Computed values

DFT (PBEsol) predicts that beta1-K2UF6 has a lattice constant a of 6.545 Å and a length of lattice vector c of 3.683 Å. Experiment gives it a = 6.553, c = 3.749 Å (diffraction). DFT (PBEsol) predicts that a neutral sulfur-on-bromine antisite (S_Br) in a sheet of ZrSHBr (48-atom cell) has a total spin magnetic moment of the cell of 0.992 μ_B and a highest spin moment of any atom of 0.057 μ_B. hybrid DFT (HSE06) predicts that a substitutional germanium impurity at the silicon site (Ge_Si) in Cu2ZnSiSe2Te2 [C2] (1 in 4) (remark: doubtful: it includes the strain energy of another functional's geometry) has a ΔE_sub of 0.25 eV. hybrid DFT (HSE06) predicts that a neutral aluminum-on-gold antisite (Al_Au) (12-fold site) in Au3Al2 [R-3m] (35-atom cell, Au-rich) (remark: doubtful: it includes the strain energy of another functional's geometry) has a formation energy of 0.59 eV. DFT (PBEsol) predicts that SrCaZrPbO6 [R3] has a Debye temperature from elastic wave velocities of 435.5 K. AM05 predicts that the LaPtAuSi2(100) surface [P4/nmm] (6.5 Å film) (remark: doubtful: it includes the strain energy of another functional's geometry) has a surface energy per unit area of 1.54 J m-2. DFT (r2SCAN) predicts that Mg6Rh2Pd [P-3m1] has a formation energy of -0.44 eV/atom. DFT (r2SCAN) predicts that Au2Ag [I4/mmm] has a volume of 17.4 Å³ per atom.